| crystal | space group | system | functional | remark | result | experimental value |
|---|---|---|---|---|---|---|
| rhombohedral GeSb2Se2Te2 | R3m, rhombohedral | - | rev-vdW-DF2 | - | average volume per atom 28.4 Å3/atom | - |
| orthorhombic YIn2N3(010) surface | Immm, orthorhombic | slab thickness = 9.7 Å | PBEsol | - | ionization potential (IP) 4.16 eV | - |
| orthorhombic W3GeSi5(010) surface | Fmm2, orthorhombic | slab thickness = 20.5 Å | PBEsol | - | electronic DOS in a window of about ±0.2 eV centered on the Fermi energy 0.368 states/eV per atom | - |
| CdI2-type nickel dioxide | - | neutral interstitial F, 27-atom cell, Ni-rich growth conditions | WC | doubtful: it includes the strain energy of another functional's geometry | defect formation enthalpy ΔH_f 1.45 eV | - |
| hexagonal gallium(II) sulfide | - | atomically thin sheet, number of layers: 3 | LDA | - | ionization potential (IP) 5.99 eV | GaS (P63/mmc): ionisation energy 6.5 eV (ultraviolet photoemission in ultrahigh vacuum) |
| monoclinic Tl3AsSe2S | Cm, monoclinic | - | r2SCAN | - | CBM effective mass 0.37 m0 | - |
| BaSrBi | I4/mmm | (100) surface, 7.6 Å film | PBEsol | - | mean nearest-neighbor separation 3.455 Å; height difference between the highest and lowest nuclei in the film 6.786 Å; minimum distance between any two atoms 3.255 Å | - |
| α-cristobalite germania(001) surface | P4_12_12, tetragonal | slab thickness = 7.2 Å | rSCAN | - | electron affinity 5.62 eV | - |
| tetragonal ordered K0.5Li0.5BiAlTaO6 | I4mm, tetragonal | - | PBEsol | doubtful | CBM effective mass 0.42 m0 | - |
| trigonal ordered AlP0.5As0.5(11-20) surface | P3m1, trigonal | slab thickness = 7.9 Å | PBE | - | electron affinity 3.93 eV | - |
| monoclinic ordered Hf0.5Ti0.5O2 | P2/c, monoclinic | Bi at the Ti position, doped with 16.7% bismuth | PBEsol | - | total magnetization of the cell 1 μ_B; highest spin magnetic moment among all atomic sites 0.115 μ_B | - |
| InAl5N6 | Pm | - | PBE | - | CBM effective mass 0.26 m0 | - |
| tetragonal MnFeNi2(110) surface | P4mm, tetragonal | slab thickness = 3.5 Å | PBE | - | surface energy γ 2.07 J/m² | - |
| tetragonal PbGeSi14 | P-42m, tetragonal | neutral native Pb interstitial, 32-atom supercell, elemental reference states | revPBE | doubtful: it includes the strain energy of another functional's geometry | defect formation enthalpy ΔH_f 4.46 eV | - |
| Ga2AlP2As | P3m1 | (11-20) surface, 7.8 Å film | PET-OMAD-S (machine-learned potential) | - | surface energy γ 0.82 J/m² | - |
| 3R-molybdenum disulphide | R3m, rhombohedral | atomically thin sheet, number of layers: 2 | r2SCAN | - | direction-averaged hole mass m_h (harmonic mean) 0.931 m0 | - |